trigonal Cu3In2 [P-3m1, #164] by MACE-MPA-0 (machine-learned potential) -> V/N 17.3 Å³ per atom
orthorhombic Sc4SiSe2S [Fmmm, #69] by GGA-PBEsol -> V/N 19.0 Å³ per atom
Rb3KZn2Pb2 [Pm], -0.75% biaxial strain in the (001) plane by GGA-PBEsol -> V/N 37.9 Å³ per atom
trigonal Ti3Se2Te4 [P-3m1, #164] by r2SCAN+D3(BJ) -> V/N 25.1 Å³ per atom
tetragonal CrPt9Ag2 [P4/mmm, #123], spins antiparallel between neighbouring (100) planes by GGA-PBEsol -> V/N 15.0 Å³ per atom
tetragonal FeRh4CuGa2 [P4/mmm, #123] by r²SCAN -> V/N 13.3 Å³ per atom
rhombohedral InGa6N4As3 [R3m, #160], +1% isotropic strain within the (0001) plane by HSE -> V/N 16.8 Å³ per atom
bcc Sb by vdW-DF -> V/N 30.1 Å³ per atom [observed: Sb (R-3m): volume 30.21 Å³/atom (299 K, diffraction)]